Computed values

rhombohedral trinickel disulphide by LAK -> net moment 0.00 μB per atom
cubic europium(II) titanate by AM05 -> spin moment of Eu 6.59 μB
alpha-beryllium monoxide by HSE06+D3 -> calculated least direct gap 9.89 eV [measured: band gap = 10.6 eV]
wolframite-type magnesium wolframate (space group P2/c) by PBE+U -> lattice constant a 4.739 Å, lattice constant b 5.743 Å, lattice constant c 4.986 Å, cell angle β 90.81 degrees [measured: a = 4.689, b = 5.675, c = 4.929 Å (on the paper's own axes)]
monoclinic potassium ytterbium double tungstate by GGA-PBEsol -> energy of formation -2.46 eV per atom
cubic titanium(IV) bromide by rev-vdW-DF2 -> calculated least direct gap 2.60 eV
Nd10OSe14 (space group I41/acd) by GGA-PBE -> energy of formation -1.99 eV per atom
rutile nickelous fluoride (space group P4₂/mnm) by r2SCAN+U -> lattice constant a 4.663 Å, lattice constant c 3.072 Å [measured: a = 4.651, c = 3.084 Å (tetragonal)]
ZnCo₂O₄ (zinc cobaltite) (space group Fd3̄m) by r²SCAN -> lattice constant a 8.060 Å [measured: a = 8.108 Å (spinel)]
monoclinic lead(II) chromate by LAK -> elastic constant C33 72.2 GPa, elastic constant C44 25.9 GPa, elastic constant C66 15.6 GPa
BaHgS₂ (space group Pmc2₁), structure relaxed with r2SCAN+rVV10 by TASK -> calculated band gap 1.85 eV
SrCrO4 (space group P21/c) by HSEsol -> calculated least direct gap 4.46 eV